Relaxed structures from a DFT study of Ca on Sc's site in Sc2O3 (Ia-3)

They can include metastable forms and reference structures, such as a clean host or a free molecule. Learned potentials proposed many of the starting structures, and made any amorphous part.

A periodic cell (CaO48Sc31, charge -1), relaxed in HSE06 with forces of up to 0.12 eV/Å left:
80
Lattice="0 0 -9.8336 0 9.8336 0 9.8336 0 0" pbc="T T T"
Ca 0.001 0 -9.828
Sc 4.918 0 -9.827
Sc 0.002 4.917 -9.827
Sc 4.919 4.918 -9.826
Sc 7.378 7.024 -9.801
Sc 2.469 7.704 -9.815
O 3.506 1.284 -8.886
O 6.289 3.626 -8.89
O 1.393 6.17 -8.889
O 8.342 8.477 -8.758
O 8.765 1.493 -8.471
O 0.944 3.504 -8.545
O 5.853 6.291 -8.526
O 4.02 8.441 -8.534
O 6.17 0.941 -8.436
O 3.626 3.974 -8.444
O 8.54 5.816 -8.436
O 1.359 8.761 -8.338
Sc 4.903 2.45 -7.725
Sc 9.819 7.368 -7.699
Sc 7.706 0.013 -7.363
Sc 2.103 4.902 -7.38
Sc 7.017 4.904 -7.371
Sc 2.811 9.804 -7.371
Sc 9.808 2.459 -7.018
Sc 4.933 7.376 -7.01
O 1.286 0.943 -6.324
O 8.533 3.983 -6.283
O 3.629 5.85 -6.305
O 6.207 8.896 -6.282
O 3.975 1.384 -6.203
O 5.852 3.522 -6.2
O 0.94 6.288 -6.201
O 8.896 8.443 -6.163
O 1.387 3.626 -5.854
O 8.444 1.294 -5.811
O 6.313 6.205 -5.844
O 3.546 8.532 -5.846
Sc 0.003 -0.001 -4.913
Sc 4.92 0 -4.911
Sc 2.45 2.103 -4.926
Sc 7.378 2.816 -4.899
Sc 0.002 4.917 -4.911
Sc 4.919 4.917 -4.912
Sc 2.458 7.017 -4.925
Sc 7.387 7.733 -4.896
O 6.292 1.301 -3.976
O 3.525 3.629 -3.978
O 8.45 6.208 -3.972
O 1.394 8.539 -4.011
O 0.942 1.39 -3.66
O 8.896 3.546 -3.623
O 3.985 6.31 -3.623
O 5.86 8.45 -3.619
O 3.629 0.938 -3.541
O 6.209 3.983 -3.517
O 1.304 5.852 -3.539
O 8.552 8.89 -3.499
Sc 4.905 2.457 -2.813
Sc 0.029 7.375 -2.804
Sc 7.027 0.027 -2.452
Sc 2.817 4.929 -2.452
Sc 2.131 9.82 -2.46
Sc 7.735 4.935 -2.444
Sc 0.018 2.466 -2.125
Sc 4.934 7.384 -2.096
O 8.479 1.073 -1.488
O 1.296 4.02 -1.385
O 6.21 5.857 -1.379
O 1.073 8.341 -1.352
O 3.668 8.895 -1.386
O 5.817 1.393 -1.288
O 3.986 3.545 -1.297
O 8.893 6.33 -1.277
O 1.494 1.357 -1.066
O 8.445 3.664 -0.936
O 3.549 6.204 -0.934
O 6.33 8.551 -0.938
Sc 7.371 2.129 -0.007
Sc 2.459 2.811 -0.023

A periodic cell (CaO48Sc31, charge +3), relaxed in HSE06 with forces of up to 0.26 eV/Å left:
80
Lattice="0 0 -9.8336 0 9.8336 0 9.8336 0 0" pbc="T T T"
Sc 7.306 2.162 -9.811
Sc 2.736 7.564 -9.639
Ca 0.23 0.302 -9.432
O 3.48 1.256 -8.892
O 6.316 3.62 -8.892
O 1.492 6.05 -8.919
O 0.968 3.436 -8.567
O 6.093 0.968 -8.465
O 3.659 3.96 -8.453
O 8.586 5.826 -8.519
O 5.886 6.275 -8.544
O 4.112 8.433 -8.504
O 8.638 1.594 -8.402
O 1.463 8.633 -8.443
O 8.417 8.546 -8.108
Sc 0.199 7.15 -7.788
Sc 4.876 2.475 -7.708
Sc 2.185 4.831 -7.357
Sc 7.054 4.893 -7.381
Sc 2.869 9.793 -7.347
Sc 7.5 0.315 -7.209
Sc 9.816 2.537 -6.994
Sc 4.942 7.334 -6.994
O 8.751 8.405 -6.662
O 1.288 0.916 -6.417
O 8.563 4.025 -6.274
O 3.634 5.845 -6.289
O 3.993 1.367 -6.204
O 5.891 3.493 -6.205
O 0.971 6.314 -6.181
O 6.166 8.904 -6.248
O 1.414 3.629 -5.854
O 6.3 6.168 -5.883
O 8.502 1.336 -5.758
O 3.517 8.53 -5.81
Sc 2.524 2.151 -4.97
Sc 7.256 7.683 -4.95
Sc 0.098 0.101 -4.926
Sc 7.397 2.839 -4.866
Sc 0.033 4.919 -4.899
Sc 4.929 4.888 -4.923
Sc 2.483 7.02 -4.865
Sc 4.917 9.829 -4.888
O 6.335 1.268 -3.982
O 3.563 3.616 -3.986
O 8.427 6.218 -3.989
O 8.509 8.885 -3.896
O 1.366 8.559 -3.803
O 1.005 1.424 -3.727
O 8.946 3.553 -3.629
O 3.997 6.284 -3.617
O 5.857 8.401 -3.594
O 3.682 0.963 -3.525
O 6.247 3.986 -3.51
O 1.277 5.896 -3.507
Sc 9.684 7.387 -2.92
Sc 4.986 2.457 -2.811
Sc 2.233 0.112 -2.535
Sc 2.838 4.903 -2.478
Sc 7.771 4.892 -2.464
Sc 7.055 9.72 -2.488
Sc 0.133 2.503 -2.181
Sc 4.918 7.321 -2.089
O 8.69 0.811 -1.508
O 1.333 3.979 -1.417
O 6.287 5.848 -1.362
O 5.929 1.321 -1.325
O 4.035 3.504 -1.305
O 8.986 6.367 -1.286
O 3.456 8.79 -1.327
O 9.002 9.22 -1.337
O 1.53 1.328 -1.1
O 8.493 3.53 -1
O 3.61 6.139 -0.94
O 6.264 8.509 -0.891
Sc 4.894 0.02 -0.022
Sc 2.52 2.807 -0.039
Sc 0.035 4.836 -0.028
Sc 4.964 4.872 -0.008
Sc 7.347 6.978 -0.021

A periodic cell (CaO48Sc31, net moment 1 μB), relaxed in HSE06 with forces of up to 0.11 eV/Å left:
80
Lattice="0 0 -9.8336 0 9.8336 0 9.8336 0 0" pbc="T T T"
Ca 0.025 0.027 -9.801
Sc 4.906 0.026 -9.81
Sc 0.005 4.919 -9.826
Sc 4.936 4.9 -9.828
Sc 7.368 7.042 -9.795
Sc 2.543 7.627 -9.689
O 3.492 1.282 -8.884
O 6.297 3.62 -8.885
O 1.398 6.152 -8.865
O 8.353 8.495 -8.773
O 0.94 3.499 -8.553
O 8.761 1.489 -8.48
O 5.852 6.29 -8.526
O 4.041 8.445 -8.517
O 6.16 0.935 -8.448
O 3.629 3.972 -8.447
O 8.536 5.823 -8.449
O 1.366 8.743 -8.329
Sc 4.9 2.457 -7.723
Sc 9.811 7.36 -7.687
Sc 7.699 0.015 -7.366
Sc 2.109 4.887 -7.37
Sc 7.019 4.907 -7.373
Sc 2.811 9.813 -7.354
Sc 9.803 2.459 -7.025
Sc 4.946 7.37 -6.994
O 1.282 0.94 -6.329
O 8.533 3.979 -6.293
O 3.629 5.857 -6.304
O 6.21 8.9 -6.278
O 3.977 1.388 -6.202
O 5.853 3.525 -6.2
O 0.942 6.289 -6.197
O 8.894 8.446 -6.166
O 1.385 3.624 -5.864
O 8.44 1.294 -5.817
O 6.317 6.21 -5.84
O 3.543 8.536 -5.835
Sc 2.456 2.128 -4.953
Sc 4.931 0.002 -4.918
Sc 9.82 0.013 -4.921
Sc 7.377 2.817 -4.903
Sc 0.005 4.903 -4.928
Sc 4.919 4.918 -4.916
Sc 2.466 7.015 -4.924
Sc 7.375 7.743 -4.898
O 6.293 1.304 -3.973
O 3.53 3.632 -3.981
O 8.456 6.21 -3.978
O 1.389 8.55 -3.966
O 0.945 1.416 -3.681
O 8.893 3.55 -3.627
O 1.302 5.843 -3.555
O 3.98 6.304 -3.618
O 5.85 8.453 -3.612
O 3.635 0.954 -3.542
O 6.213 3.992 -3.517
O 8.549 8.887 -3.496
Sc 0.006 7.336 -2.882
Sc 4.919 2.476 -2.814
Sc 2.149 0.085 -2.542
Sc 2.816 4.922 -2.452
Sc 7.731 4.935 -2.455
Sc 7.016 0.029 -2.449
Sc 0.004 2.482 -2.133
Sc 4.924 7.357 -2.102
O 8.486 1.065 -1.479
O 1.293 4.016 -1.387
O 6.228 5.868 -1.384
O 3.527 8.851 -1.389
O 5.804 1.385 -1.291
O 3.984 3.54 -1.3
O 8.932 6.397 -1.277
O 1.151 8.219 -1.301
O 1.488 1.346 -1.086
O 8.441 3.684 -0.943
O 3.573 6.185 -0.918
O 6.263 8.555 -0.935
Sc 7.366 2.131 -0.015
Sc 2.46 2.814 -0.023

A periodic cell (CaO48Sc31, charge +2, net moment 1 μB), relaxed in HSE06 with forces of up to 0.19 eV/Å left:
80
Lattice="0 0 -9.8336 0 9.8336 0 9.8336 0 0" pbc="T T T"
Ca 9.769 0.004 -9.831
Sc 0.071 4.846 -9.751
Sc 7.313 7.096 -9.714
Sc 2.533 7.609 -9.699
O 3.571 1.272 -8.899
O 6.285 3.654 -8.917
O 1.439 6.102 -8.823
O 8.334 8.511 -8.707
O 0.922 3.405 -8.56
O 8.63 1.607 -8.535
O 3.627 3.962 -8.459
O 8.542 5.827 -8.487
O 5.848 6.307 -8.522
O 4.038 8.433 -8.532
O 6.306 0.98 -8.448
O 1.358 8.755 -8.385
Sc 4.92 2.481 -7.733
Sc 0.003 7.349 -7.685
Sc 7.033 4.909 -7.382
Sc 2.812 9.811 -7.383
Sc 2.143 4.879 -7.345
Sc 7.684 9.763 -7.27
Sc 9.819 2.48 -6.97
Sc 4.924 7.36 -6.996
O 1.28 0.938 -6.348
O 8.541 3.986 -6.301
O 3.629 5.851 -6.302
O 6.202 8.875 -6.279
O 3.989 1.385 -6.231
O 5.859 3.532 -6.223
O 0.945 6.291 -6.18
O 8.905 8.41 -6.125
O 8.458 1.279 -5.858
O 1.369 3.616 -5.867
O 3.53 8.538 -5.85
O 6.318 6.199 -5.842
Sc 2.476 2.127 -4.979
Sc 7.364 2.787 -4.951
Sc 0.009 0.023 -4.922
Sc 4.923 0.003 -4.937
Sc 0.007 4.896 -4.929
Sc 4.906 4.915 -4.937
Sc 2.487 7.014 -4.922
Sc 7.349 7.714 -4.88
O 6.295 1.295 -4.001
O 3.519 3.633 -4
O 8.426 6.191 -3.898
O 1.424 8.566 -3.897
O 0.974 1.43 -3.693
O 8.87 3.516 -3.667
O 3.652 0.963 -3.571
O 1.303 5.838 -3.566
O 3.995 6.301 -3.622
O 5.845 8.461 -3.617
O 6.186 3.957 -3.547
O 8.55 8.907 -3.52
Sc 0.019 7.367 -3.015
Sc 4.894 2.47 -2.844
Sc 2.22 0.117 -2.557
Sc 7.635 4.843 -2.561
Sc 7.019 0.037 -2.481
Sc 2.82 4.919 -2.462
Sc 0.031 2.489 -2.166
Sc 4.926 7.378 -2.106
O 8.472 1.132 -1.511
O 1.312 3.99 -1.372
O 6.338 5.917 -1.377
O 5.787 1.392 -1.318
O 3.998 3.541 -1.313
O 3.492 8.845 -1.35
O 1.477 1.281 -1.076
O 9.353 6.787 -1.066
O 0.582 7.788 -1.085
O 8.448 3.8 -0.991
O 3.587 6.19 -0.934
O 6.282 8.574 -0.936
Sc 7.298 2.243 -0.163
Sc 2.493 2.77 -0.04
Sc 4.929 4.914 -0.004
Sc 4.892 9.825 -0.031

A periodic cell (CaO48Sc31, charge +1), relaxed in DD-RSH-CAM with forces of up to 0.12 eV/Å left:
80
Lattice="0 0 -9.8336 0 9.8336 0 9.8336 0 0" pbc="T T T"
Ca 9.8 0.019 -9.811
Sc 0.075 4.858 -9.756
Sc 7.306 7.103 -9.712
Sc 2.537 7.604 -9.701
O 3.497 1.279 -8.893
O 6.3 3.627 -8.9
O 1.433 6.122 -8.822
O 8.329 8.506 -8.72
O 0.967 3.48 -8.552
O 6.158 0.944 -8.474
O 8.747 1.503 -8.493
O 3.643 3.964 -8.472
O 8.537 5.833 -8.492
O 5.852 6.296 -8.52
O 4.02 8.43 -8.527
O 1.362 8.742 -8.381
Sc 4.905 2.449 -7.735
Sc 9.823 7.364 -7.68
Sc 7.681 0.031 -7.366
Sc 2.143 4.883 -7.359
Sc 7.029 4.902 -7.382
Sc 2.801 9.805 -7.375
Sc 9.805 2.448 -7.039
Sc 4.935 7.377 -6.998
O 1.283 0.937 -6.341
O 8.538 3.977 -6.311
O 3.633 5.86 -6.295
O 6.211 8.892 -6.278
O 3.972 1.378 -6.226
O 5.86 3.529 -6.222
O 0.941 6.287 -6.185
O 8.905 8.439 -6.147
O 1.378 3.618 -5.878
O 8.452 1.293 -5.836
O 6.317 6.21 -5.848
O 3.54 8.534 -5.845
Sc 2.462 2.135 -4.979
Sc 4.934 0.006 -4.94
Sc 9.823 0.036 -4.935
Sc 7.372 2.789 -4.948
Sc 0.015 4.878 -4.945
Sc 4.91 4.915 -4.939
Sc 2.487 7.011 -4.927
Sc 7.354 7.745 -4.905
O 6.29 1.304 -3.992
O 3.532 3.631 -3.994
O 8.43 6.188 -3.904
O 1.413 8.564 -3.903
O 0.97 1.428 -3.694
O 8.871 3.521 -3.661
O 3.653 0.971 -3.574
O 6.191 3.96 -3.55
O 1.309 5.839 -3.58
O 3.991 6.297 -3.615
O 5.845 8.47 -3.61
O 8.541 8.904 -3.532
Sc 0.013 7.366 -3.024
Sc 4.91 2.464 -2.828
Sc 2.216 0.124 -2.567
Sc 7.014 0.048 -2.464
Sc 7.645 4.831 -2.548
Sc 2.825 4.917 -2.464
Sc 0.018 2.486 -2.153
Sc 4.923 7.386 -2.098
O 8.474 1.114 -1.492
O 1.313 4.002 -1.377
O 6.351 5.916 -1.373
O 3.46 8.831 -1.359
O 5.8 1.385 -1.31
O 3.998 3.547 -1.316
O 1.476 1.303 -1.097
O 9.352 6.783 -1.078
O 0.579 7.771 -1.098
O 8.466 3.777 -0.98
O 3.604 6.185 -0.929
O 6.257 8.57 -0.934
Sc 4.882 0.019 -0.004
Sc 7.358 2.148 -0.022
Sc 2.483 2.792 -0.04
Sc 4.948 4.897 -0.004

A periodic cell (CaO48Sc31, charge -1), relaxed in DD-RSH-CAM with forces of up to 0.19 eV/Å left:
80
Lattice="0 0 -9.8336 0 9.8336 0 9.8336 0 0" pbc="T T T"
Ca 0.001 -0.001 -9.829
Sc 4.918 0 -9.827
Sc 0.001 4.917 -9.827
Sc 4.919 4.918 -9.825
Sc 7.377 7.024 -9.802
Sc 2.467 7.703 -9.817
O 3.513 1.287 -8.883
O 6.284 3.624 -8.889
O 1.388 6.172 -8.887
O 8.344 8.471 -8.755
O 8.761 1.491 -8.464
O 0.947 3.511 -8.542
O 5.855 6.285 -8.524
O 4.017 8.446 -8.532
O 6.171 0.943 -8.442
O 3.624 3.972 -8.448
O 8.538 5.819 -8.441
O 1.365 8.757 -8.34
Sc 4.904 2.45 -7.723
Sc 9.821 7.371 -7.699
Sc 7.706 0.012 -7.366
Sc 2.104 4.904 -7.38
Sc 7.019 4.904 -7.372
Sc 2.81 9.805 -7.37
Sc 9.808 2.46 -7.019
Sc 4.933 7.376 -7.012
O 1.289 0.946 -6.318
O 8.53 3.981 -6.278
O 3.627 5.853 -6.299
O 6.21 8.895 -6.277
O 3.973 1.379 -6.205
O 5.855 3.528 -6.202
O 0.941 6.283 -6.203
O 8.894 8.448 -6.164
O 1.382 3.624 -5.856
O 8.45 1.296 -5.813
O 6.307 6.208 -5.847
O 3.552 8.53 -5.848
Sc 0.003 -0.001 -4.913
Sc 4.92 0 -4.911
Sc 2.451 2.104 -4.925
Sc 7.379 2.813 -4.899
Sc 0.002 4.917 -4.912
Sc 4.919 4.916 -4.912
Sc 2.458 7.019 -4.926
Sc 7.387 7.732 -4.897
O 6.286 1.304 -3.974
O 3.531 3.627 -3.975
O 8.455 6.21 -3.97
O 1.389 8.537 -4.008
O 0.944 1.385 -3.659
O 8.895 3.552 -3.621
O 3.982 6.304 -3.621
O 5.862 8.455 -3.617
O 3.627 0.94 -3.546
O 6.211 3.98 -3.523
O 1.306 5.854 -3.545
O 8.549 8.888 -3.506
Sc 4.905 2.456 -2.811
Sc 0.028 7.375 -2.803
Sc 7.028 0.027 -2.452
Sc 2.814 4.93 -2.451
Sc 2.131 9.821 -2.457
Sc 7.734 4.934 -2.444
Sc 0.016 2.464 -2.126
Sc 4.933 7.384 -2.097
O 8.473 1.076 -1.486
O 1.298 4.017 -1.38
O 6.212 5.859 -1.375
O 1.076 8.342 -1.358
O 3.667 8.893 -1.381
O 5.82 1.388 -1.29
O 3.983 3.551 -1.299
O 8.89 6.323 -1.281
O 1.492 1.363 -1.069
O 8.45 3.663 -0.938
O 3.554 6.206 -0.936
O 6.324 8.547 -0.941
Sc 7.374 2.13 -0.006
Sc 2.459 2.81 -0.022

A periodic cell (CaO48Sc31, net moment 1 μB), relaxed in DD-RSH-CAM with forces of up to 0.16 eV/Å left:
80
Lattice="0 0 -9.8336 0 9.8336 0 9.8336 0 0" pbc="T T T"
Sc 4.907 0.025 -9.824
Ca 0.021 0.05 -9.784
Sc 0.004 4.918 -9.828
Sc 4.936 4.907 -9.829
Sc 7.364 7.044 -9.797
Sc 2.559 7.638 -9.692
O 3.498 1.286 -8.88
O 6.29 3.622 -8.886
O 1.394 6.161 -8.868
O 8.363 8.492 -8.769
O 0.946 3.506 -8.55
O 6.165 0.94 -8.453
O 8.757 1.492 -8.471
O 3.627 3.972 -8.451
O 8.538 5.832 -8.455
O 5.853 6.287 -8.52
O 4.039 8.455 -8.512
O 1.375 8.746 -8.342
Sc 4.904 2.456 -7.726
Sc 9.818 7.365 -7.685
Sc 7.701 0.018 -7.366
Sc 2.11 4.897 -7.374
Sc 7.025 4.909 -7.376
Sc 2.81 9.816 -7.351
Sc 9.803 2.463 -7.026
Sc 4.94 7.374 -6.996
O 1.285 0.945 -6.323
O 8.534 3.977 -6.288
O 3.625 5.863 -6.292
O 6.212 8.899 -6.275
O 3.974 1.387 -6.205
O 5.854 3.536 -6.206
O 0.944 6.288 -6.197
O 8.894 8.454 -6.164
O 1.381 3.624 -5.868
O 8.45 1.298 -5.813
O 6.305 6.216 -5.848
O 3.544 8.539 -5.831
Sc 2.455 2.129 -4.951
Sc 4.933 0.007 -4.92
Sc 9.827 0.013 -4.916
Sc 7.375 2.819 -4.907
Sc 0.004 4.902 -4.931
Sc 4.92 4.92 -4.912
Sc 2.462 7.022 -4.917
Sc 7.369 7.742 -4.906
O 6.29 1.311 -3.973
O 3.535 3.631 -3.98
O 8.448 6.207 -3.984
O 1.389 8.546 -3.916
O 0.954 1.411 -3.673
O 8.888 3.553 -3.626
O 1.299 5.842 -3.56
O 3.972 6.304 -3.613
O 5.849 8.461 -3.615
O 3.641 0.967 -3.55
O 6.216 3.99 -3.522
O 8.542 8.881 -3.511
Sc 9.809 7.315 -2.898
Sc 4.923 2.483 -2.812
Sc 7.016 0.029 -2.452
Sc 2.183 0.098 -2.533
Sc 2.815 4.922 -2.451
Sc 7.724 4.932 -2.45
Sc 0.006 2.485 -2.132
Sc 4.918 7.377 -2.098
O 8.484 1.069 -1.477
O 1.298 4.014 -1.38
O 6.225 5.873 -1.38
O 3.534 8.858 -1.366
O 5.814 1.387 -1.296
O 3.984 3.548 -1.302
O 8.918 6.384 -1.285
O 1.073 8.171 -1.281
O 1.49 1.345 -1.087
O 8.444 3.679 -0.947
O 3.574 6.193 -0.919
O 6.272 8.556 -0.938
Sc 7.366 2.135 -0.012
Sc 2.465 2.816 -0.023

A periodic cell (CaO48Sc31, charge +3), relaxed in DD-RSH-CAM with forces of up to 0.24 eV/Å left:
80
Lattice="0 0 -9.8336 0 9.8336 0 9.8336 0 0" pbc="T T T"
Sc 7.282 2.207 -9.764
Sc 4.947 4.884 -9.83
Sc 2.732 7.58 -9.633
Ca 0.233 0.3 -9.456
O 3.493 1.264 -8.884
O 6.295 3.638 -8.865
O 1.485 6.065 -8.915
O 0.959 3.445 -8.552
O 6.09 0.987 -8.451
O 8.581 5.823 -8.513
O 5.881 6.277 -8.537
O 4.115 8.451 -8.506
O 8.635 1.582 -8.413
O 3.651 3.963 -8.444
O 1.459 8.643 -8.429
O 8.39 8.53 -8.159
Sc 0.194 7.153 -7.785
Sc 4.861 2.478 -7.686
Sc 2.169 4.835 -7.35
Sc 7.043 4.909 -7.36
Sc 2.853 9.805 -7.338
Sc 7.495 0.297 -7.215
Sc 9.808 2.531 -6.989
Sc 4.93 7.34 -6.99
O 8.702 8.382 -6.723
O 1.272 0.918 -6.396
O 8.548 4.019 -6.262
O 3.619 5.847 -6.281
O 3.971 1.373 -6.19
O 5.88 3.508 -6.198
O 0.957 6.303 -6.188
O 6.159 8.906 -6.231
O 1.398 3.626 -5.852
O 6.275 6.176 -5.874
O 8.481 1.327 -5.765
O 3.521 8.525 -5.827
Sc 0.089 0.118 -4.901
Sc 2.507 2.154 -4.948
Sc 7.385 2.842 -4.872
Sc 0.026 4.92 -4.887
Sc 4.913 4.893 -4.914
Sc 2.468 7.019 -4.87
Sc 7.233 7.676 -4.933
Sc 4.881 9.829 -4.884
O 6.303 1.275 -3.98
O 3.556 3.616 -3.97
O 8.415 6.216 -3.981
O 1.363 8.559 -3.866
O 8.488 8.871 -3.899
O 1 1.427 -3.709
O 8.932 3.552 -3.618
O 3.993 6.29 -3.603
O 5.841 8.417 -3.586
O 3.648 0.955 -3.506
O 6.238 3.978 -3.514
O 1.28 5.899 -3.515
Sc 9.677 7.415 -2.915
Sc 4.962 2.465 -2.8
Sc 2.169 0.097 -2.5
Sc 2.824 4.916 -2.471
Sc 7.766 4.884 -2.46
Sc 7.024 9.77 -2.539
Sc 0.136 2.502 -2.17
Sc 4.919 7.329 -2.087
O 8.845 0.584 -1.656
O 9.558 9.168 -1.535
O 1.329 3.993 -1.407
O 6.271 5.846 -1.355
O 5.993 1.341 -1.323
O 4.035 3.517 -1.292
O 8.954 6.309 -1.298
O 3.467 8.8 -1.315
O 1.544 1.38 -1.082
O 8.503 3.486 -0.988
O 3.608 6.156 -0.935
O 6.336 8.526 -0.902
Sc 4.913 0.026 -0.012
Sc 2.517 2.82 -0.027
Sc 0.038 4.838 -0.028
Sc 7.344 6.948 -0.014

A periodic cell (CaO48Sc31, charge +2, net moment 1 μB), relaxed in DD-RSH-CAM with forces of up to 0.18 eV/Å left:
80
Lattice="0 0 -9.8336 0 9.8336 0 9.8336 0 0" pbc="T T T"
Sc 0.071 4.848 -9.751
Sc 4.926 4.909 -9.83
Sc 7.304 7.097 -9.712
Sc 2.539 7.606 -9.701
O 3.557 1.274 -8.896
O 6.279 3.651 -8.916
O 1.434 6.107 -8.818
O 8.332 8.521 -8.711
O 8.746 1.675 -8.564
O 6.301 0.977 -8.48
O 0.929 3.422 -8.549
O 3.627 3.956 -8.462
O 8.539 5.837 -8.494
O 5.851 6.301 -8.516
O 4.029 8.432 -8.523
O 1.36 8.748 -8.386
Sc 4.93 2.456 -7.738
Sc -0.001 7.352 -7.677
Sc 7.037 4.905 -7.384
Sc 2.809 9.812 -7.381
Sc 2.152 4.89 -7.348
Sc 7.641 9.743 -7.286
Sc 4.918 7.355 -6.996
Sc 0.03 2.511 -6.939
O 1.29 0.947 -6.331
O 8.55 3.992 -6.291
O 3.626 5.856 -6.292
O 6.199 8.864 -6.269
O 3.991 1.374 -6.229
O 5.864 3.535 -6.23
O 0.947 6.294 -6.177
O 8.887 8.417 -6.129
O 8.453 1.286 -5.926
O 1.384 3.632 -5.854
O 6.312 6.198 -5.845
O 3.533 8.532 -5.849
Sc 2.485 2.128 -4.972
Sc 7.362 2.784 -4.963
Sc 9.832 0.026 -4.932
Sc 0.008 4.907 -4.921
Sc 4.907 4.913 -4.937
Sc 2.487 7.016 -4.914
Sc 7.345 7.708 -4.875
Sc 4.919 9.832 -4.932
O 6.296 1.294 -4.008
O 3.528 3.631 -3.992
O 8.43 6.19 -3.887
O 1.41 8.571 -3.899
O 0.969 1.427 -3.695
O 8.867 3.514 -3.668
O 3.65 0.967 -3.576
O 6.19 3.95 -3.558
O 1.304 5.845 -3.565
O 3.992 6.292 -3.616
O 5.846 8.464 -3.611
O 8.543 8.907 -3.529
Sc 0.018 7.37 -3.018
Sc 4.896 2.47 -2.844
Sc 2.22 0.12 -2.561
Sc 7.631 4.832 -2.559
Sc 7.013 0.037 -2.478
Sc 2.819 4.921 -2.458
Sc 0.019 2.484 -2.158
Sc 4.917 7.381 -2.101
O 8.458 1.127 -1.485
O 1.312 3.986 -1.366
O 6.343 5.917 -1.373
O 5.778 1.385 -1.329
O 3.995 3.545 -1.316
O 3.478 8.844 -1.349
O 1.469 1.286 -1.087
O 9.355 6.781 -1.071
O 0.585 7.772 -1.093
O 8.449 3.79 -0.993
O 3.594 6.188 -0.93
O 6.27 8.568 -0.935
Sc 7.26 2.225 -0.158
Sc 2.492 2.769 -0.035
Sc 4.9 9.832 -0.005
Ca 9.788 9.801 -0.024

A periodic cell (CaO48Sc31, charge +3), relaxed in HSE06 with forces of up to 0.26 eV/Å left:
80
Lattice="0 0 -9.8336 0 9.8336 0 9.8336 0 0" pbc="T T T"
Sc 7.282 2.195 -9.77
Sc 4.953 4.887 -9.831
Sc 2.726 7.582 -9.639
Ca 0.234 0.308 -9.43
O 3.483 1.262 -8.89
O 6.302 3.634 -8.87
O 1.486 6.053 -8.927
O 0.962 3.435 -8.557
O 6.081 0.976 -8.45
O 8.581 5.817 -8.51
O 5.881 6.285 -8.537
O 4.121 8.443 -8.515
O 8.631 1.594 -8.403
O 3.653 3.971 -8.441
O 1.459 8.642 -8.426
O 8.388 8.538 -8.151
Sc 0.192 7.152 -7.794
Sc 4.858 2.479 -7.691
Sc 7.046 4.905 -7.366
Sc 2.167 4.835 -7.35
Sc 2.86 9.799 -7.346
Sc 7.492 0.307 -7.202
Sc 9.807 2.539 -6.983
Sc 4.931 7.339 -6.989
O 8.716 8.389 -6.71
O 1.273 0.918 -6.417
O 8.551 4.028 -6.262
O 3.622 5.845 -6.285
O 3.974 1.373 -6.19
O 5.878 3.501 -6.199
O 0.955 6.314 -6.185
O 6.151 8.909 -6.239
O 6.286 6.171 -5.876
O 8.484 1.331 -5.754
O 1.402 3.633 -5.842
O 3.513 8.527 -5.827
Sc 2.506 2.148 -4.951
Sc 0.094 0.101 -4.92
Sc 7.384 2.848 -4.87
Sc 0.025 4.928 -4.882
Sc 4.918 4.893 -4.915
Sc 2.47 7.022 -4.867
Sc 7.241 7.682 -4.941
Sc 4.878 9.825 -4.881
O 6.307 1.274 -3.986
O 3.551 3.616 -3.975
O 8.415 6.221 -3.979
O 1.365 8.554 -3.874
O 8.487 8.883 -3.89
O 0.989 1.422 -3.72
O 8.936 3.548 -3.619
O 3.998 6.294 -3.609
O 5.841 8.411 -3.591
O 3.644 0.951 -3.499
O 6.234 3.983 -3.506
O 1.28 5.9 -3.501
Sc 9.677 7.423 -2.904
Sc 4.96 2.463 -2.805
Sc 2.16 0.086 -2.502
Sc 2.829 4.916 -2.474
Sc 7.768 4.89 -2.459
Sc 7.028 9.769 -2.543
Sc 0.13 2.495 -2.17
Sc 4.922 7.33 -2.085
O 8.839 0.582 -1.622
O 9.562 9.157 -1.51
O 1.326 3.991 -1.415
O 6.274 5.849 -1.357
O 5.985 1.342 -1.329
O 4.042 3.513 -1.293
O 8.963 6.314 -1.29
O 3.466 8.798 -1.325
O 1.546 1.374 -1.079
O 8.493 3.483 -0.993
O 3.602 6.15 -0.937
O 6.338 8.534 -0.904
Sc 4.906 0.026 -0.023
Sc 2.522 2.824 -0.032
Sc 0.027 4.829 -0.027
Sc 7.35 6.962 -0.012
